Calculated properties

compound  symmetry  system  measured  functional  remark  result
V2ZnCdO7  C2  ε_biax = +0.75% in the (001) plane  -  PBE+U  -  calculated band gap 2.61 eV
beta-elemental tin  -  +3% biaxial (001) strain at constant perpendicular cell length  -  PBEsol  -  density of states within about 0.2 eV of the Fermi level 0.502 states/eV per atom; mean Fermi velocity 12.49 10⁵ m/s; energy relative to the unstrained cell 17.24 meV/atom; mean in-plane stress, positive in tension 3.416 GPa
TaBiCa2O6  Pmm2  -  -  r2SCAN+rVV10  -  density 5.820 g/cm³; mean distance to the nearest neighbour 2.053 Å; lattice constant a 3.877 Å; lattice constant b 7.737 Å; lattice constant c 5.384 Å; mean distance from the Ca site to its 6 nearest neighbours 2.504 Å
Co3Pd2Si10  R-3m  -  -  PBEsol  -  volume 13.7 Å³/atom
wurtzite gallium(III) antimonide  P6_3mc  -  -  r²SCAN  -  volume 28.8 Å³/atom
Mg2CaSb2  P-3m1  -  -  PET-OMat-S (machine-learned potential)  without LO-TO splitting  highest zone-center phonon 238 cm-1
magnesium metasilicate (MgSiO3)  C2/m  -  -  rigid-ion Morse (force field)  -  lowest optical phonon at the zone centre (negative if imaginary) -166.8 cm⁻¹
layered LiCrO2  R-3m  -  ordered moment 2.68 μB (for Cr, neutron diffraction)  PBE  not the ground state  largest spin moment on one atom 2.734 μB
BST 50/50 (BaSrTi2O6)  P4/mmm  -  Ba0.5Sr0.5TiO3 (alloy, Pm-3m): optical gap 3.96 eV (film)  HSE06  -  calculated band gap 3.08 eV
TiHf3N4  Pm-3m  -  -  TPSS  -  density of states within about 0.2 eV of the Fermi level 0.371 states/eV per atom
Y2Ge2S5  -  two-dimensional crystal  -  vdW-DF  -  electron affinity 5.60 eV
NbIr2RuO8  Imm2  [100], [010] shear strain component = +3%  -  PBEsol  -  mean distance to the nearest neighbour 1.971 Å; shortest distance from O to its first shell of neighbours 1.940 Å; longest distance from O to its first shell of neighbours 2.059 Å
In3ScN4  Cm  ε_biax = +1.6% in the (001) plane  -  PBEsol  -  energy relative to the unstrained cell 4.580 meV/atom; mean in-plane stress, positive in tension 3.107 GPa
PtZrSi  Pnma  -  -  PBE  -  formation energy -1.17 eV/atom
VTiO4  I-4m2  ε_biax = +2% in the (110) plane  -  PBEsol  -  density of states within about 0.2 eV of the Fermi level 0.534 states/eV per atom; spin polarisation near the Fermi level 91.57 %; largest spin moment on one atom 0.756 μB; energy relative to the unstrained cell 5.454 meV/atom; mean in-plane stress, positive in tension 3.993 GPa
NbTaLi2O6  R-3  ε_biax = +3% in the (0001) plane  -  PBEsol  -  strain normal to the (0001) plane -2.078 %